Compound	Symmetry	Case	Method	Remark	Result	measured
scandium monosulfide	P63/mmc	-	PET-MAD-S 1.6 (machine-learned potential)	-	lowest optical phonon at the zone centre (negative if imaginary) 204.4 cm⁻¹	-
Ta2Ge3	I4/mmm	-	PBEsol	-	volume 16.1 Å³/atom	-
MgCuO2	Cmme	-1.5% uniaxial strain along [010]	PBEsol	-	lowest optical phonon at the zone centre (negative if imaginary) 135.4 cm⁻¹	-
ScPdCuGe2	I-4m2	under biaxial strain of -1.2% in the (001) plane	HSE06	-	calculated band gap 0.00 eV	-
YZnGa	P63mc	under an applied pressure of 8 GPa	HSE06	-	volume 18.5 Å³/atom	-
Mg4ZnS2Se3	Imm2	under biaxial strain of +0.75% in the (001) plane	BLYP	-	calculated smallest direct gap 2.633 eV	-
Ba2Ta2O7	C2/m	-	mTASK	doubtful	hole mass (harmonic mean over directions) 2.011 m_e	-
HfTaIn4	P4/mmm	-	r2SCAN	-	formation energy -0.08 eV/atom	-
VMo2B2	P4/mbm	-	PBEsol	-	formation energy -0.63 eV/atom	-
LiK2BiCl6	R3	-	HLE16	doubtful	electron effective mass 2.16 m_e	-
CsClF6	R-3	-	HSE06	-	lowest optical phonon at the zone centre (negative if imaginary) 30.86 cm⁻¹	-
Cu2HgSiSTe2Se	Cm	-	LDA	-	energy of mixing from Cu2HgSiSSe3 and Cu2HgSiSTe3 in the Cm structure 17.46 meV/atom	-
NiSiS3	C2/m	-	rVV10	-	bulk modulus 31 GPa	-
HfTi2InB	P4/mmm	-	PET-OMat-S (machine-learned potential)	-	volume 17.4 Å³/atom	-
CsAgSe	P63/mmc	-	BEEF-vdW	-	hole mass (harmonic mean over directions) 0.133 m_e	-
VInAsF6	P3	keeping the VInSbF6 lattice	N12-SX	-	largest spin moment on one atom 2.681 μB	-
CaIn2PbI3Br3	P1	-	HSE06	-	shear modulus (Hill average) 5.41 GPa; Young's modulus (Hill average) 14.29 GPa; highest zone-centre vibration of the computed cell 174.8 cm⁻¹; energy of mixing from CaIn2PbBr6 and CaIn2PbI6 in the R3 structure 4.990 meV/atom; Poisson's ratio (Hill average) 0.319; longitudinal speed of sound in a polycrystal 2.157 km/s	-
Ti2PdAg	P4/mmm	-	PBEsol	-	lowest optical phonon at the zone centre (negative if imaginary) 91.46 cm⁻¹	-
Y2NBi	P4/nmm	-	HSE12+SOC	-	lowest optical phonon at the zone centre (negative if imaginary) 52.08 cm⁻¹	-
CaCdO2	R-3m	-	r2SCAN	-	density 5.688 g/cm³; mean distance to the nearest neighbour 2.376 Å; lattice constant a 3.393 Å; lattice constant c 16.20 Å; mean distance from the Ca site to its 6 nearest neighbours 2.372 Å	-
TiInSi	Cmcm	-	PBEsol	-	bulk modulus 109 GPa	-
Ba4Li3AgP4	Imm2	-	r2SCAN	-	lattice constant a 4.510 Å; lattice constant b 17.57 Å; lattice constant c 7.808 Å; density 4.303 g/cm³; mean distance to the nearest neighbour 2.861 Å	-
silver aluminum disulfide	R-3m	-	DSH	-	calculated smallest direct gap 3.319 eV	AgAlS2 (I-42d): band gap = 3.19 eV (single crystal, 300 K, thermoreflectance)
Fe3Al	Fm-3m	+2% biaxial strain in the (001) plane, other dimensions held	TASK	-	magnetic moment 2.02 μB/atom	unstrained Fe3Al (Fm-3m): saturation moment per atom = 1.3 μB
CoPtSe4	P2/m	-	r2SCAN+rVV10	-	volume 19.1 Å³/atom	-
Cd2Sn3O8	C2/m	-	r2SCAN	-	lattice constant a 10.90 Å; lattice constant b 6.310 Å; lattice constant c 5.378 Å; density 6.665 g/cm³; mean distance to the nearest neighbour 2.082 Å; β of the conventional cell 107.2 °	-
ZrSi2C3	Imm2	+3% axial strain along [010] at fixed cross-section	mBJ	-	calculated band gap 1.19 eV	-
Fe2Co	Fd-3m	keeping the Fe2Pd lattice	PET-OMat-S (machine-learned potential)	-	lowest optical phonon at the zone centre (negative if imaginary) 101.9 cm⁻¹	-
BaSrMo2O8	Pm	-	PET-OMAD-S (machine-learned potential)	-	bulk modulus 43 GPa	-
Mg6HgO7	I4/mmm	-	r2SCAN+rVV10	-	density of states within about 0.4 eV of the Fermi level 0.026 states/eV per atom	-
Sr2CuZn	R3m	-	r2SCAN	-	resistivity at 300 K 15.8 μΩ cm	-
LiMg2AlO4	I-42m	-	AM05	doubtful	hole mass (harmonic mean over directions) 3.616 m_e	-